First-principles data

- CuIn2TiO6 [P1, #1]: r2SCAN+U E_form -2.04 eV per atom
- CuAuI2 [P2_1/m, #11]: r2SCAN+rVV10 E_form -0.03 eV per atom
- Ti2CN [P6_3/mmc, #194]: r2SCAN E_form -1.38 eV per atom
- Bi25O24Cl27 [Pm], no spin: r2SCAN+rVV10 E_form -1.47 eV per atom
- Pb6Te5I2 [C2/m, #12]: r2SCAN+rVV10 E_form -0.53 eV per atom
- CsFeZnAs2 [P4/nmm]: r2SCAN E_form -0.42 eV per atom
- CaCuAlN2 [P2/m, #10]: r2SCANh E_form -0.81 eV per atom
- Si(BO3)Cl [Pc, #7]: vdW-DF-cx E_form -2.34 eV per atom
- CsICl2 [R-3m, #166]: HSEsol E_form -1.22 eV per atom [measured: formation enthalpy -511 kJ/mol, or -1.324 eV/atom (powder, reaction calorimetry with aqueous silver nitrate)]
- Cs2RbCl3 [Cmmm]: r2SCAN+rVV10 E_form -2.31 eV per atom
- Cs2TlBiCl6 [P2_1/c, #14]: r2SCAN+rVV10 E_form -1.72 eV per atom
- LaIr2Si [I4_1/amd, #141]: PBE E_form -0.98 eV per atom
- LuThAu2 [Amm2, #38]: r2SCAN E_form -0.80 eV per atom
- CuNiS6 [P2/m, #10]: r2SCAN+rVV10 E_form -0.20 eV per atom
- PtGeTe [P2_1, #4], no spin: r2SCAN+rVV10 E_form -0.48 eV per atom
- Ba9Hf7O21(OH)4 [P1, #1]: HSE06 E_form -3.08 eV per atom